* MgZn3F8 [Immm]: HSE06@PBE theoretical band gap E_g 6.6 eV
* tetragonal As2CdLi2Zn [P-4m2]: HSE06 theoretical band gap E_g 1.0 eV
* theta-aluminium oxide [C2/m], (100) surface, 11.6 Å thick: HSE06 theoretical band gap E_g 6.0 eV; vs observed: bulk Al2O3 (θ, C2/m): band gap 7.4 eV
* trigonal Al2AsGaP2 [P3m1], (11-20) surface, 3.9 Å thick: PBE theoretical band gap E_g 2.0 eV
* orthorhombic Mo2W5 [Fmmm], (100) surface, 6.4 Å thick: r2SCAN theoretical band gap E_g 0.0 eV
* BaSr3Zr2O8 [Amm2]: PBEsol theoretical band gap E_g 3.1 eV
* Cs2PbSnBr2Cl4 [I4/mmm]: PBE0@PBE theoretical band gap E_g 2.3 eV
* monoclinic C5Pb2Si3 [C2]: HSE06@PBE theoretical band gap E_g 2.5 eV
* monoclinic Mo2ReS6 [Cm], nanosheet, 1L: PBE+D3(BJ) theoretical band gap E_g 0.0 eV
* BiSb3Se4Te2, sheet: PBE0@PBE theoretical band gap E_g 1.9 eV
* rhombohedral Cd5SSe2Te2 [R3m]: PBE (remark: doubtful: the gap is so narrow that the bands may be crossed or inverted) theoretical band gap E_g 0.0 eV
* trigonal Mg6SeTe5 [P-3m1], (10-10) surface, 7.1 Å thick: PBEsol theoretical band gap E_g 0.9 eV
* trigonal ordered InP0.5Sb0.5 [P3m1], (11-20) surface, 6.7 Å thick: HSE06 theoretical band gap E_g 1.3 eV
* 3R-tungsten(IV) sulfide: HSE06 theoretical band gap E_g 1.5 eV; vs observed: optical gap 2.07 eV (3R)
* trigonal ordered Cd0.5Zn0.5Te [P3m1]: GLLB-SC theoretical band gap E_g 1.2 eV
* orthorhombic PdSSe [Pca21], (100) surface, 11.4 Å thick: HSE03 theoretical band gap E_g 0.0 eV; vs observed: bulk PdSSe (PdS2 type): band gap 0.65 eV
* hexagonal gallium monoselenide [P-6m2]: PBE+D3(BJ) theoretical band gap E_g 0.8 eV; vs observed: band gap 2.03 eV (300 K, quoted from Bube 1960)
* monoclinic Al2As3Ga4P3 [Cm]: r2SCANh theoretical band gap E_g 2.0 eV
* orthorhombic O8PbS2Sr [Pmc21]: mBJ theoretical band gap E_g 6.2 eV
* SnGeSb4Te8 [Cm], sheet, 1 layer: HSE06@PBE theoretical band gap E_g 0.5 eV
* wurtzite GaSb [P63mc], (10-10) surface, 7.5 Å film: PBEsol theoretical band gap E_g 0.5 eV; vs observed: GaSb (P63mc): band gap 0.84 eV (nanostructure, monochromated valence EELS onset)
* cubic LiNaO [F-43m]: B3LYP theoretical band gap E_g 5.1 eV
* rhombohedral Mg3O8SiSnZn [R3m]: HSE06 theoretical band gap E_g 4.2 eV
* hexagonal CoRh [P63/mmc], (10-10) surface, 4.5 Å thick: PBEsol theoretical band gap E_g 0.0 eV
* hexagonal Mo2NbS8W [P-6m2]: PBE+D3(BJ) theoretical band gap E_g 0.0 eV
* 3C-aluminium nitride: PBE0 theoretical band gap E_g 5.3 eV; vs observed: band gap 5.4 eV (zincblende, 298 K)
* orthorhombic BaGe5 [Imma], (110) surface, 8.4 Å thick: PBEsol theoretical band gap E_g 0.0 eV
* rock-salt LaSe [Fm-3m]: BLYP theoretical band gap E_g 0.0 eV; vs observed: band gap 0 eV (NaCl type, a metal, no gap)
* zinc-blende Si0.5Ge0.5: HSE06 theoretical band gap E_g 1.1 eV; vs observed: Si0.5Ge0.5 (alloy, amorphous): optical gap 1.43 eV (film, hydrogenated a-Si,Ge:H, about 50 at.% Ge, magnetron sputtered, Tauc plot)
* zirconium oxide, (010) thin film, around 8 angstroms thick, outermost zirconium swapped out for tungsten: PBE theoretical band gap E_g 1.5 eV
* orthorhombic AlPd2 [Pnma]: PBE theoretical band gap E_g 0.0 eV
* orthorhombic AlAsInP [Pmm2]: GW (G0W0@PBEsol) theoretical band gap E_g 1.5 eV